Calculated properties

compound, symmetry, case, method, remark, result, observed
ZrNiBi, F-43m, "(110) surface, 11.0 Å film", PBEsol, -, work function 4.11 eV, -
stannite-type SnHgCu2Te4, -, "point defect Lu_Sn, on 1 of 4 sublattice sites", HSE06, -, calculated largest gap near E_F 0.491 eV; calculated ε(lowest unoccupied) − ε(highest occupied) 0.000 eV, -
(10-10)-oriented TlBaSb surface, "P6_3mc, no. 186", 4.2 Å thick layer, WC, doubtful: it includes the strain energy of another functional's geometry, surface energy γ 0.74 J/m^2, -
RhMnHf2, -, "(110) thin film, ~9 Å thick, outermost Mn replaced by Ir", LDA, -, density of states within about 0.2 eV of the Fermi energy 0.529 states/eV per atom, -
BiSnAu, "F-43m, no. 216", "point defect Au_Sn^{0}, 24-atom simulation cell", HSE06, -, density of states within about 0.4 eV of the Fermi energy 0.412 states/eV per atom, -
ZrGeSSe3, "Cmc2_1, no. 36", -, vdW-DF3-opt1, -, m_h* (harmonic average over directions) 0.548 m0, -
TaTlF6, "R-3m, no. 166", "point defect Ta_i^{0}, 24-atom simulation cell", TASK, -, M_tot per cell 1 Bohr magnetons; maximum spin magnetic moment on a single atom 0.434 Bohr magnetons, -
ordered BaSe0.25Te0.75, "Pmmm, no. 47", -, r2SCAN, -, lattice constant a 4.913 Å; b 6.975 Å; unit-cell edge length c 9.858 Å, -
C14 ErMg2, -, -, PET-OMat-S (machine-learned potential), -, cell volume per atom 25.4 Å^3/atom, volume 25.20 Å³/atom (diffraction)
Mg3SiGe, "Pmc2_1, no. 26", -, HSE03, -, calculated energy band gap 0.00 eV, -
CdZnSSe, Pm, -, HSE06, -, calculated energy band gap 2.02 eV, "Cd0.5Zn0.5S0.5Se0.5 (wurtzite, P63mc): band gap 2.43 eV (film, 300 K, optical transmission)"
SbSe2, "C2/m, no. 12", "atomically thin sheet, thickness of 2 layers", HSE12, -, CBM depth below vacuum 3.83 eV, -
HfZrAg2, Cmm2, -, MS-PBEl, -, cell volume per atom 19.5 Å^3/atom, -
TlCd2AgS4, "I-42m, no. 121", -, MACE-MPA-0 (machine-learned potential), -, c44 20.11 GPa; Poisson's ratio (Voigt–Reuss–Hill average) 0.382; longitudinal acoustic velocity (polycrystalline average) 3.420 km s⁻¹; v_t (polycrystal) 1.496 km s⁻¹; θ_D^el 168.9 K, -
Fe2Ir2Mn2AlGa, P-4m2, -, HSE06, doubtful, cell volume per atom 14.2 Å^3/atom, -
(110)-oriented PdRuLa2 surface, "Fm-3m, no. 225", 10.1 Å thick layer, HSE06, -, calculated energy band gap 0.00 eV, -
(10-10)-oriented Ga3As2Sb surface, "P31m, no. 157", 18.5 Å thick layer, HISS, -, IP 5.22 eV, -
(11-20)-oriented CoCuK2H6 surface, "P-3m1, no. 164", 8.3 Å thick layer, HSE06, -, calculated energy band gap 2.17 eV, -
AlGa5N5As, "P3m1, no. 156", "point defect Cd_Ga (site 1 of 5), on 1 of 20 sublattice sites", PBEsol+D3(BJ), doubtful: it includes the strain energy of another functional's geometry, energy of substitution 1.77 eV, -
Ga6Cu6Zr, "C2/m, no. 12", "point defect Ga_Cu^{0} (site 1 of 2), 26-atom simulation cell", r2SCAN, -, density of states within about 0.4 eV of the Fermi energy 0.224 states/eV per atom, -
Ga3CdZn2V, "C2/m, no. 12", -, HSEsol, -, θ_D^el 370.8 K, -
inverse Heusler CoFe2Ge, -, "point defect Mo_Ge, on 1 of 8 sublattice sites", r2SCAN, -, density of states within about 0.4 eV of the Fermi energy 0.575 states/eV per atom; degree of spin polarisation around E_F -32.71 %; maximum spin magnetic moment on a single atom 2.951 Bohr magnetons, -
CuSr2O2Cl2, "I4/mmm, no. 139", -, HSE06, -, density of states within about 0.4 eV of the Fermi energy 0.096 states/eV per atom, -
Ga3Al4N3As4, Imm2, "Si substituting for As (site 2 of 4), 25% Si", LDA, doubtful, density of states within about 0.4 eV of the Fermi energy 0.178 states/eV per atom, -
PbCaSr2Se4, "P2/m, no. 10", "point defect Pb_Ca^{0}, pure-element reservoirs, 32-atom supercell", MACE-MPA-0 (machine-learned potential), -, formation energy 2.95 eV, -
beta-AlAgO2, -, "point defect Co_Ag, on 1 of 8 sublattice sites", HSE06, doubtful: it includes the strain energy of another functional's geometry, energy of substitution -0.50 eV, -
Cr2C, "R-3m, no. 166", "point defect P_C, 25% P substitution", r2SCAN, doubtful, density of states within about 0.4 eV of the Fermi energy 0.778 states/eV per atom, -
Cu3CaO4, "Cmmm, no. 65", "point defect Sb_Ca, on 1 of 4 sublattice sites", r2SCAN, -, energy of substitution 5.35 eV, -
AuPdPt2Mg4, "R-3m, no. 166", "point defect V_Mg^{0} (14-fold site), 32-atom simulation cell", TM, -, density of states within about 0.4 eV of the Fermi energy 0.359 states/eV per atom, -
(10-10)-oriented Fe2Mg surface, "P6_3/mmc, no. 194", 8.3 Å thick layer, WC, -, net spin moment 1.62 Bohr magnetons per atom, -
InLaMgSiO6, "I-4, no. 82", -, LDA, doubtful: the cell and its end members may not have kept one structure, enthalpy of mixing ΔH_mix from the I4/m end members MgLa2SiO6 and MgIn2SiO6 8.862 meV per atom, -
MoCu2Se4, -, "point defect W_Mo in a sheet, on 1 of 4 sublattice sites", rSCAN, -, IP 5.49 eV, -